First-principles data

Within MACE-MPA-0 (machine-learned potential), Ba2ZnAsBi (Ima2) (+2.4% uniaxial strain along [100]) is found to have a strain energy of 3.151 meV per atom and a longitudinal stress in uniaxial tension (+) or compression (−) of 1.180 GPa.
ordered CsPbCl1.5I1.5 (P-4m2) (at 6 GPa) was studied in GGA-PBEsol, where its calculated band gap equals 1.32 eV.
Ga3P2As (P3m1) (on the lattice of In3P2As) was studied in GFN1-xTB (tight binding), where its elastic stiffness c44 equals 24.57 GPa, its ν_VRH equals 0.146, its longitudinal wave velocity of the polycrystalline aggregate equals 4.205 km s⁻¹, its polycrystalline transverse sound velocity equals 2.708 km s⁻¹ and its Debye temperature (elastic) equals 294.9 K.
Within TPSS, BaSr2Ta3O9 (Cmmm) is found to have a D(E) averaged from about 0.4 eV below to about 0.4 eV above E_F of 0.232 states/eV per atom.
Within revPBE, AuCl (aurous chloride) (Fm-3m) is found to have a D(E) averaged from about 0.2 eV below to about 0.2 eV above E_F of 0.203 states/eV per atom and an average Fermi velocity of 3.043 10⁵ m/s.
Within PET-MAD-S 1.6 (machine-learned potential), PbSi5C6 (P3m1) is found to have an incompressibility of 184 GPa.
AlB4N3As2 (Cm) was studied in HSE06@PBE, where its calculated direct band gap equals 2.005 eV.
Within GGA-PBEsol, Cs2SrV4O12 (P4/mmm) is found to have a m_h* (harmonic average over directions) of 2.703 m0.
CeMo2CSi2 (P4/mmm) (+0.5% biaxial strain in the (110) plane) was studied in GGA-PBEsol, where its strain energy equals 0.617 meV per atom and its direction-averaged in-plane stress σ_ip (positive for tension) equals 1.474 GPa.
CsAu3Se2 (P-3m1) was studied in HSE06@PBE, where its calculated direct band gap equals 3.105 eV.
Within r2SCAN+rVV10, PtWSe4 (P2/m) (remark: doubtful: it includes the strain energy of another functional's geometry) is found to have an E_form of -0.25 eV/atom.
ordered Cd0.5Hg0.5Te (P3m1) was studied in DFT-LDA, where its E_form equals -0.20 eV/atom.
CsTiCl3 (P63/mmc) was studied in GGA-PBE, where its D(E) averaged from about 0.2 eV below to about 0.2 eV above E_F equals 0.509 states/eV per atom and its DOS spin polarization near E_F equals 87.04 %.
rock-salt vanadium(III) nitride was studied in r²SCAN (remark: without LO-TO splitting), where its maximum zone-center phonon frequency (no LO-TO splitting) equals 386 cm⁻¹.
Within GGA-PBEsol, Rb2CaHfSe4 (C2/m) (+2.4% uniaxial strain along [100]) is found to have a calculated direct band gap of 0.903 eV.
Within PET-MAD-S 1.6 (machine-learned potential), NbRuC (P-62m) (remark: without LO-TO splitting) is found to have a maximum zone-center phonon frequency (no LO-TO splitting) of 440 cm⁻¹.
Within DFT-LDA, ordered Hf0.25Ti0.75Si (Pmc21) is found to have a calculated band gap of 0.00 eV.
ZnSc2SiO6 (I4/m) was studied in DFT-LDA, where its calculated band gap equals 2.00 eV.
Within r²SCAN, hexagonal hafnium diboride is found to have an incompressibility of 262 GPa. Measurements on it find a bulk modulus of 222 GPa.
A 2D sheet of BiSb5Se3Te6 was studied in revPBE+D3(BJ), where its m_h* (harmonic average over directions) equals 0.390 m0.
high quartz (silicon(IV) oxide) (+2.4% biaxial strain in the (10-10) plane) was studied in rigid-ion Morse (force field), where its atomic volume equals 14.2 Å3/atom. In the lab, unstrained SiO2 (P6222) shows a volume of 13.23 Å³/atom (diffraction).
Within GGA-PBEsol, ordered PbS0.25Se0.5Te0.25 (C2/m) (+1% uniaxial strain along [010]) is found to have a length of lattice vector a of 14.33 Å, a b of 4.383 Å, a c-axis lattice parameter of 7.480 Å, a calculated density of 8.217 g/cm³, a mean nearest-neighbor separation of 3.035 Å and a distance from selenium to the closest atom in its first coordination shell of 3.057 Å.
ordered PdNiSi0.5Ge1.5 (Pm) (-1% biaxial strain in the (001) plane) was studied in SevenNet-0 (machine-learned potential), where its atomic volume equals 14.6 Å3/atom.
Within GGA-PBE, Sc3Fe4Ge2Si2 (Immm) is found to have an atomic volume of 15.1 Å3/atom.
zinc-blende GaSb (F-43m) (+3% uniaxial strain along [110]) was studied in B3LYP, where its calculated band gap equals 0.61 eV. Experiment gives unstrained GaSb (cubic, F-43m) a band gap of 0.7 eV (300 K).
Within r²SCAN, Zr2NiZnAl2 (C2/m) is found to have a D(E) averaged from about 0.2 eV below to about 0.2 eV above E_F of 0.675 states/eV per atom.
Within GGA-PBE, WRuIr2O8 (Pmmm) (-4.5% biaxial strain in the (001) plane) is found to have a distance from ruthenium to the furthest atom in its first coordination sphere of 2.005 Å and a perpendicular strain ε_⊥ along the (001) normal of 2.580 %.
ordered AlAs0.5Sb0.5 (R3m) (-1.5% biaxial strain in the (0001) plane) was studied in GGA-PBE, where its lowest optical-branch frequency at the BZ center (negative for an imaginary mode) equals 59.01 cm⁻¹.
Within GLLB-SC, RbAgIn2Br8 (P-1) (at 4 GPa) is found to have a calculated band gap of 2.31 eV.
Within GGA-PBE, fluorite-type CoSi2 (Fm-3m) (+0.75% biaxial strain in the (001) plane) is found to have an atomic volume of 12.9 Å3/atom. In experiments on unstrained CoSi2 (Fm-3m), the volume is 12.87 Å³/atom (diffraction).
Within r²SCAN, SnGeSi6 (Amm2) (+0.8% uniaxial strain along [010]) is found to have an atomic volume of 22.1 Å3/atom.
half-Heusler HfNiPb was studied in PET-OMat-S (machine-learned potential), where its lowest optical-branch frequency at the BZ center (negative for an imaginary mode) equals 136.5 cm⁻¹.